Calculated properties

formula, space group, case, theory, result, experiment
rhombohedral lanthanum molybdenum oxide (La₃MoO₆), R-3, -, r2SCAN+U, formation energy -3.32 eV atom⁻¹, -
orthorhombic Ca₂GeO₄, Pnma, -, r²SCAN, volume per atom 14.4 A^3/atom, "volume 14.46 Å³/atom (295 K, diffraction)"
monoclinic AsBi₂S₂, C2/m, -, r2SCAN+rVV10, bulk elastic modulus 38 GPa, -
hexagonal barium aluminum oxide (BaAl₂O₄), P6₃22, -, r2SCAN+rVV10, bulk elastic modulus 97 GPa, -
Li2BeSiO4, Pc, -, r²SCAN, computed bandgap energy 6.92 eV, -
trigonal H₄Mg₃O₉Si₂, P31m, -, r2SCAN+rVV10, bulk elastic modulus 79 GPa, -
orthorhombic FeO₃Y, -, -, HSE06, computed bandgap energy 3.63 eV, band gap 2.6 eV (n-type electrode)
Rh4Si3As, Pm, -, r2SCAN+rVV10, calculated density 8.38 g/cm3; energy relative to the most stable decomposition products 20 meV per atom; crystal binding energy relative to isolated atoms 5.88 eV atom⁻¹; DOS at the Fermi level 0.19 per eV per atom, -
α-Ta5Si3, I4/mcm, -, r²SCAN, min. plasma freq. over all directions 3.91 eV; intraband plasma frequency maximised over crystal directions 4.02 eV; plasma frequency along the a axis 3.91 eV; plasma energy along the b direction 3.91 eV; plasma frequency for light polarized along c 4.02 eV; vF (rms) 5.35 10⁵ m/s, -
tetragonal magnesium gallium tin nitride (MgGa₂SnN₄), I-42m, -, r²SCAN, computed bandgap energy 1.64 eV, -
rhombohedral N₃Na, -, (01-12) facet, r²SCAN, surface energy per unit area 0.16 J/m2, -
orthorhombic intermetallic LaCo₂Ga₅, Immm, -, "r2SCAN+DMFT at 600 K with a fixed double counting, paramagnetic", "charge gap of the paramagnetic DMFT solution 0.0 eV; m*/m_DFT from DMFT 1.22; coefficient of the T-linear electronic heat capacity per formula unit in DMFT 11.6 mJ/(mol K²); largest equal-time local moment along one axis in DMFT 1.37 Bohr magnetons; largest long-time local moment (z component, paramagnetic DMFT) 0.11 Bohr magnetons", -